compound & symmetry & case & functional & remark & result & experiment \\
\hline
CuSiO3 & R3c & - & GGA-PBEsol & - & E_form -1.73 eV per atom & - \\
Ba2AlGeP & P21/m, monoclinic & - & SG4 & doubtful: the gap is so narrow that the bands may be crossed or inverted & computed minimum direct band gap 0.218 eV & - \\
MgAl2O4 & Cmce, orthorhombic & - & GGA-PBEsol & - & E_form -2.94 eV per atom & MgAl2O4 (Fd-3m): formation enthalpy = -2299.1 kJ/mol, or -3.4041 eV/atom (298.15 K, oxide melt solution calorimetry) \\
NiCu2Al4 & Cmmm, orthorhombic & - & r²SCAN & - & crystallographic density D_x 5.100 g/cm^3; average nearest-neighbor distance 2.492 Å; lattice parameter a 5.976 Å; b lattice parameter 7.969 Å; c 4.016 Å; mean Ni-site bond distance (CN = 12) 2.610 Å & - \\
BaPtGe2 & R-3m, rhombohedral & - & BLYP & - & computed electronic band gap 0.00 eV & - \\
Na2H4AlO4Cl & P4/nmm, tetragonal & - & GGA-PBEsol & without LO-TO splitting & highest Γ-point phonon frequency 3521 1/cm & - \\
Ti2AsPSe8 & C2/m, monoclinic & -2.4% equibiaxial strain in (001) & rev-vdW-DF2 & - & DOS near E_F (about ±0.4 eV) 0.390 states/eV per atom; strain energy per atom 7.258 meV atom⁻¹; average in-plane stress (σ_xx + σ_yy)/2 (tensile > 0) -2.314 GPa & - \\
CuAgIrBr6 & R3, rhombohedral & +2.4% equibiaxial strain in (0001) & optB88-vdW & - & DOS near E_F (about ±0.2 eV) 0.941 states/eV per atom & - \\
TaW3S4Se4 & Imm2 & -2.4% biaxial strain in the (010) plane & r²SCAN+D3(BJ) & - & atomic volume 18.9 Å3/atom & - \\
TiNb6Ga & Amm2 & - & SCAN+rVV10 & doubtful: it includes the strain energy of another functional's geometry & E_form -0.12 eV per atom & - \\
Au2Ag3 & R-3m, rhombohedral & - & MS-PBEl & - & computed electronic band gap 0.00 eV & - \\
double perovskite Ca3WO6 & - & uniaxially strained by +2.4% along [100] & r²SCAN & - & lattice parameter a 5.678 Å; b lattice parameter 5.786 Å; c 9.767 Å; crystallographic density D_x 5.073 g/cm^3; average nearest-neighbor distance 2.053 Å; smallest first-neighbour distance of tungsten 1.928 Å & Ca3WO6 (P21/c): a = 5.546, b = 5.809 Å (powder X-ray diffraction, on the paper's own axes) \\
Ba3HfMn2O9 & P3m1, trigonal & - & r²SCAN & - & atomic volume 12.6 Å3/atom & - \\
NbV5 & P-3m1, trigonal & uniaxially strained by +1% along [0001] & GGA-PBEsol & - & computed electronic band gap 0.00 eV & - \\
MgCu4P2 & R-3m, rhombohedral & uniaxially strained by -1% along [11-20] & GGA-PBEsol & - & DOS near E_F (about ±0.2 eV) 0.157 states/eV per atom; strain energy per atom 0.391 meV atom⁻¹; uniaxial stress (+ tensile, − compressive) -0.800 GPa & - \\
beta-WB & - & uniaxially strained by +0.8% along [010] & r²SCAN & - & DOS near E_F (about ±0.2 eV) 0.383 states/eV per atom; average Fermi velocity 6.818 10⁵ m/s; strain energy per atom 0.824 meV atom⁻¹; uniaxial stress (+ tensile, − compressive) 2.895 GPa & - \\
Cu6Sn & R-3m, rhombohedral & +0.75% equibiaxial strain in (10-10) & SOGGA & - & atomic volume 12.7 Å3/atom & - \\
RuNi5Si6 & Pmm2 & - & WC & - & DOS near E_F (about ±0.4 eV) 0.284 states/eV per atom & - \\
SnHg2ZnTe4 & R3m & - & WC & doubtful: it includes the strain energy of another functional's geometry & E_form -0.12 eV per atom & - \\
NbPd2 & Immm, orthorhombic & -1.2% equibiaxial strain in (001) & r²SCAN+SOC & - & DOS near E_F (about ±0.2 eV) 0.586 states/eV per atom; average Fermi velocity 5.768 10⁵ m/s; strain energy per atom 5.321 meV atom⁻¹; average in-plane stress (σ_xx + σ_yy)/2 (tensile > 0) -4.634 GPa & - \\
In3AsS3 & Cm & - & GW (G0W0 from r²SCAN) & - & computed minimum direct band gap 1.471 eV; median of the energy distribution of optical transitions 5.877 eV & - \\
Al7N2P3As2 & R3m, rhombohedral & - & r²SCAN & - & atomic volume 18.0 Å3/atom & - \\
Al5N2As3 & R3m, rhombohedral & - & SCAN+rVV10 & - & DOS near E_F (about ±0.2 eV) 0.044 states/eV per atom & - \\
ordered Hf1.5Ti0.5Pt3 & Amm2, orthorhombic & -0.5% equibiaxial strain in (001) & r²SCAN & - & longest center-to-vertex distance in the Ti coordination polyhedron 3.408 Å; ε_zz (z normal to the (001) plane) 0.418 % & - \\
Au12Zn3Cu & Im-3m, cubic & -2.4% equibiaxial strain in (001) & r²SCAN & - & average in-plane stress (σ_xx + σ_yy)/2 (tensile > 0) -2.253 GPa & - \\
ordered BaIn2.5Al1.5 & P-4m2, tetragonal & +0.75% equibiaxial strain in (001) & r²SCAN & - & ε_zz (z normal to the (001) plane) -0.471 % & - \\
CuCr2S4 & Fd-3m & started as Fd-3m & GGA-PBEsol & - & crystallographic density D_x 4.327 g/cm^3; average nearest-neighbor distance 2.259 Å; lattice parameter a 9.684 Å; shortest interatomic distance involving Cu 2.223 Å & a = 9.822 Å (spinel, X-ray diffraction) \\
C7H5P & Pc, monoclinic & uniaxially strained by +0.5% along [010] & r²SCAN & doubtful: the cell may not be fully relaxed & hole effective mass (harmonic mean over directions) 3.195 m0 & - \\
MoRh6Sn & P4/mmm, tetragonal & +2% equibiaxial strain in (001) & r²SCAN & - & ε_zz (z normal to the (001) plane) -1.974 % & - \\
Mn2CoPt2Pd3 & Amm2 & at 5 GPa & GGA-PBEsol & - & atomic volume 13.5 Å3/atom & - \\
VAsSiO & Pmma, orthorhombic & - & PET-OMat-S (machine-learned potential) & without LO-TO splitting & highest Γ-point phonon frequency 466 1/cm & - \\
Y2Pt2In & P4/mbm, tetragonal & +3% equibiaxial strain in (001) & r²SCAN & - & strain energy per atom 19.54 meV atom⁻¹; average in-plane stress (σ_xx + σ_yy)/2 (tensile > 0) 4.696 GPa & - \\